Calculated properties

Pb2HgTe3 (space group Immm) by DFT (LDA) -> volume 30.2 Å³ per atom
ordered Al$_{0.5}$Ga$_{0.5}$P (space group P$\bar{4}$m2), ordering with P$\bar{4}$m2 symmetry, 22% of pairs unlike by DFT-PBEsol -> volume 20.3 Å³ per atom
C$_2$SiV (space group P6$_3$mc), -0.75% [1$\bar{1}$00] uniaxial strain by vdW-DF-cx -> electronic DOS in a window of about ±0.2 eV centered on the Fermi energy 0.494 states/eV per atom
CoMn$_2$Pd (space group P4/mmm), +1% [001] uniaxial strain by DFT-PBEsol -> lattice parameter a 2.913 Å, unit-cell parameter c 6.063 Å, crystal density 8.884 g/cc, mean nearest-neighbour (NN) spacing 2.520 Å, minimum distance from Co to its nearest neighbors 2.480 Å, longest Co bond length in the first coordination shell 2.480 Å
trigonal Cr1 La1 O6 Te1 (space group P-31c) by DFT-r2SCAN -> lattice parameter a 5.169 Å, unit-cell parameter c 10.41 Å, crystal density 5.716 g/cc, mean nearest-neighbour (NN) spacing 1.993 Å
O$_6$RuSr$_2$Ti (space group P4/mmm), -2.4% (100) biaxial strain by DFT-r2SCAN -> net magnetization 0.20 μB/atom
ordered Cu$_3$Ga$_{0.5}$Al$_{0.5}$F$_6$ (space group R$\bar{3}$m) by PET-MAD-S 1.6 (machine-learned potential) -> formation energy -1.89 eV atom⁻¹
ordered Mg$_{0.5}$Zn$_{0.5}$O (space group P$\bar{4}$m2), +0.75% (001) biaxial strain by PBE+U+D3(BJ) -> calculated lowest direct bandgap 2.171 eV; vs expt.: Mg0.5Zn0.5O (alloy, P63mc): band gap = 4.5 eV (film)
CsGaO$_6$Re$_2$ (space group P4/mmm) by DFT-PBEsol -> volume 13.3 Å³ per atom
Al$_4$As$_6$Ga$_3$N (space group R3m) by GFN1-xTB (tight binding) -> volume 21.1 Å³ per atom
ordered Sn$_{0.2}$Si$_{0.8}$C (space group R3m), 12 GPa by DFT-PBE (remark: without LO-TO splitting) -> maximum zone-center phonon frequency (no LO-TO splitting) 968 cm-1
ordered W$_{0.75}$Mo$_{0.25}$O$_3$ (space group P4mm) by DFT-PBEsol -> volume 13.9 Å³ per atom
ordered W$_{0.5}$Mo$_{0.5}$SSe (space group P$\bar{6}$m2), [1$\bar{1}$00] axis strained by +2%, remaining dimensions unchanged by PET-OMat-S+D3(BJ) (machine-learned potential) -> lowest ω$_{opt}$(Γ) (< 0 if imaginary) 22.44 cm-1
delta-AuSn (space group P6$_3$/mmc) by DFT-PBEsol -> product of resistivity and electron mean free path in the ab plane 10.34 10⁻¹⁶ Ω m², ρ$_0$ × λ (∥ c) 11.99 10⁻¹⁶ Ω m²
As$_2$MnNi (space group P$\bar{3}$m1) by MACE-MPA-0 (machine-learned potential) (remark: not the ground state; doubtful: it relaxed to a cell whose proportions differ from the given one's by over 8%) -> lowest ω$_{opt}$(Γ) (< 0 if imaginary) 115.9 cm-1
TlScTe2 (space group R-3m) by PET-OMat-S (machine-learned potential) -> single-crystal elastic constant C44 26.80 GPa, Poisson's ratio (Voigt–Reuss–Hill average) 0.230, longitudinal wave speed c$_L$ in a polycrystal 3.068 km s⁻¹, S-wave velocity of the polycrystalline material 1.817 km s⁻¹, elastic Debye temperature θ$_D$ 188.3 K
N$_6$Nb$_4$TaZr (space group C2/m) by PET-OMat-S (machine-learned potential) -> G$_{VRH}$ 101.8 GPa, E$_{Hill}$ 271.8 GPa, Poisson's ratio (Voigt–Reuss–Hill average) 0.336, longitudinal wave speed c$_L$ in a polycrystal 6.769 km s⁻¹, S-wave velocity of the polycrystalline material 3.365 km s⁻¹, elastic Debye temperature θ$_D$ 502.4 K
ScInAl2O6 (space group P-3m1), +2% uniaxial strain along [11-20] by DFT-PBEsol -> volume 10.7 Å³ per atom
ordered Zr$_{0.5}$Hf$_{0.5}$O$_2$ (space group P$\bar{4}$m2), in the ZrTiO$_4$ lattice by DFT-PBEsol -> calculated lowest direct bandgap 4.436 eV
BaHfO2 (space group R3m) by DFT-PBE -> volume 20.5 Å³ per atom
HSi$_3$ (space group P$\bar{3}$m1), +2% (0001) biaxial strain by DFT (LDA) (remark: without LO-TO splitting) -> maximum zone-center phonon frequency (no LO-TO splitting) 2161 cm-1
TiSi (space group Cmmm), +2% biaxial strain in the (100) plane by DFT-r2SCAN (remark: doubtful) -> total energy per atom referenced to zero strain 6.887 meV atom⁻¹
SiO2 (space group P6522) by non-SCC DFTB (tight binding) -> volume 17.2 Å³ per atom; vs expt.: SiO2 (P3221): volume = 12.55 Å³/atom (diffraction)
Ca$_3$P$_4$ (space group Fdd2) by DFT-PBEsol -> calculated band gap 0.70 eV